Simulation summary

crystal  space group  method  enthalpy of formation [eV/atom]  experimental value
cubic CaZrO$_3$  Pm$\bar{3}$m  PBE0  -3.3  CaZrO3 (Pnma): formation enthalpy -1776 kJ/mol (powder, 298.15 K, hydrofluoric acid solution calorimetry)
rock-salt LaSb  -  SCAN  -1.4  formation enthalpy -70.8 kcal/mol (NaCl type)
BaAl4Se7  Pc  AM05  -1.1  -
NbFeSb  F-43m  rev-vdW-DF2  -0.3  -
orthorhombic CeNiC$_2$  Amm2  r2SCANh  -0.4  -
wolframite-type MnWO4  -  r2SCAN+D4  -2.3  formation enthalpy -315.52 kcal/mol, or -2.2804 eV/atom (298 K, derived using literature thermochemical data, hydrogen reduction equilibrium)
cubic Laves phase ScAl$_2$  -  HSEsol  -0.5  formation enthalpy -141.6 kJ/mol (reaction calorimetry)
cubic GdRh  Pm$\bar{3}$m  r2SCANh  -0.8  formation enthalpy -144.8 kJ/mol (powder, direct synthesis calorimetry)